Simulation summary

Crystal	Space group	System	lab value	Method	Remark	Calculated band gap [eV]
RuPt2Ni2Al5 (110)	P4mm	4.2 Å film	-	HSEsol+SOC	-	0.00
Mg6RhAg (100)	I4/mmm	4.6 Å film	-	DFT-HSE06	-	0.00
Nb5Mo	C2/m	-	-	vdW-DF3-opt2	-	0.00
NdIr2Ge2 (100)	P4/nmm	4.2 Å film	-	DFT-r2SCAN	-	0.00
La2TaNbO8	Cm	-	-	DFT-HSE06	-	4.59
AuPd2InSn2	-	(10-10)-oriented film, about 12 Å thick (on the ordered crystal's own axes), with Cu for the outermost Sn	-	DFT-HSE06	-	0.00
FeCoPt4Ni2 (100)	I4/mmm	3.8 Å film	-	DFT-HSE06	-	0.00
V2MoAu	P4/mmm	(110) surface, 8.8 Å film	-	r2SCAN+D3(BJ)+SOC	-	0.00
YMn6Ge6	P6/mmm	(10-11) surface, 7.7 Å film	-	DFT-r2SCAN	-	0.00
Nb4MoGe3 (101)	I4/mcm	11.3 Å film	-	v2-sregTM	-	0.00
Cs2TeCl4Br2	I4/mmm	-	-	HISS	-	3.34
KScSe2 (11-20)	R-3m	5.9 Å film	-	DFT-HSE06	-	2.23
Sr2CdPAs (100)	Cmc21	8.7 Å film	-	HISS+SOC	-	1.12
IrAsTe	-	(010)-oriented film, about 12 Å thick, with Se for the outermost Te	-	HISS	-	1.72
KNaLiLaI6	R3	-	-	DFT-r2SCAN	-	3.63
Mg2Cd2HgTe5 (100)	Imm2	9.2 Å film	-	DFT-HSE06	-	2.40
Co5Te6 (10-11)	R-3	5.4 Å film	-	DFT-PBEsol	-	0.00
In2Al3P3S3	Pmm2	-	-	DD-RSH-CAM	-	2.55
ScAg2InO4 (10-10)	P-3m1	8.4 Å film	-	HSE12s	-	2.19
Ir3Pt	R-3m	-	-	DFT-HSE06	-	0.00
Ag4Cu5	-	(001)-oriented film, about 12 Å thick ({531} on the underlying cubic axes), with Al for the outermost Ag	-	DFT-HSE06	-	0.00
Pd4Si (100)	P4/nbm	11.0 Å film	-	DFT-HSE06	-	0.00
La2ZnSi	P21/m	-	-	DFT-r2SCAN	-	0.00
TeAsI	P21/m	nanosheet, 1 layer	-	rVV10	-	1.19
Hf2Ni3	Cmce	-	-	DFT (LDA)	-	0.00
Y2IrNi (100)	P21/m	5.2 Å film	-	DFT-HSE06	-	0.00
Pb6S5Te	C2/m	(010) surface, 12.8 Å film	-	sX-LDA	-	1.40
MgRh2Zn2	-	(100)-oriented film, about 14 Å thick (on the ordered crystal's own axes)	-	HSE12s	-	0.00
Ba3SrPt8Ge2Sb6	Fmm2	-	-	DFT-r2SCAN	-	0.00
orthorhombic perovskite sodium iron trifluoride (100)	-	8.5 Å film	-	DFT-PBEsol	doubtful: the gap is so narrow that the bands may be crossed or inverted	0.03
Ga2PAs	P-1	-	Ga2PAs (alloy, F-43m): band gap 2.0 eV (300 K)	HISS+SOC	-	0.00
IrPt	I41/amd	-	-	DFT-HSE06	-	0.00